DFT results

Q: What does PET-MAD-S 1.6 (machine-learned potential) give for a sheet of Bi2S3 (+6% uniaxial strain along a shortest lattice vector)?
A: The E_strained − E_unstrained is 17.88 meV/atom and the uniaxial stress (tension positive) is 3.400 N/m.

Q: What does PET-MAD-S 1.6 (machine-learned potential) give for cobalt triphosphide (#204) (ε_biax = +1.5% in the (111) plane)?
A: The volume is 14.7 Å³ per atom.
As measured, unstrained CoP3 (Im-3) has a volume of 14.33 Å³/atom (diffraction).

Task: estimate the DFT (PBE) result for β-quartz silica.
Answer: lowest zone-center optical phonon frequency (negative if imaginary) -56.95 cm⁻¹

Q: What does DFT (PBEsol) give for ordered In0.5Al0.5As0.5Sb0.5 (#156)?
A: The Hill shear modulus is 26.26 GPa, the E_Hill is 67.83 GPa, the elastic constant C11 is 92.61 GPa, the elastic constant C12 is 39.45 GPa, the elastic constant C13 is 28.28 GPa and the elastic constant C33 is 111.2 GPa.

Task: estimate the DFT (PBEsol) result for yttrium niobate (#14).
Answer: shortest Nb–neighbor distance in the first coordination shell 1.935 Å and longest Nb–neighbour distance in the first coordination sphere 2.042 Å

Q: What does r2SCAN meta-GGA give for silicon carbide (#44)?
A: The volume is 10.7 Å³ per atom.
Experiment gives SiC (R3m) a volume of 10.34 Å³/atom (diffraction).

Q: What does r2SCAN meta-GGA give for TaNbO5 (#26) (-4.5% strain applied along the [100] axis)?
A: The CBM effective mass is 0.66 m₀.

Task: estimate the DFT-LDA result for 4H-tin disulfide.
Answer: bulk modulus B_0 42 GPa
Measurements on SnS2 (P-3m1) find a bulk modulus of 27.9 GPa.

Q: What does MACE-MPA-0+D3(BJ) (machine-learned potential) give for anatase hafnium oxide?
A: The enthalpy of formation is -3.76 eV atom⁻¹.
When HfO2 (P21/c) is measured, the formation enthalpy is -1145 kJ/mol (298 K, Barin thermochemical tables).

Task: estimate the RPBE result for KGaSe2 (#122) (ε_biax = +1.6% in the (001) plane).
Answer: volume 32.5 Å³ per atom

Task: estimate the HSE06@PBE result for PHF2 (#19) (-2.25% (001) biaxial strain, out-of-plane dimension fixed).
Answer: calculated smallest valence-to-conduction band gap at the same k-point 4.038 eV

Q: What does HSE06 hybrid DFT give for a sheet of WMoO6 (+1.5% uniaxial strain along a shortest lattice vector, other dimensions held) (remark: doubtful)?
A: The valence band maximum below the vacuum level is 9.20 eV.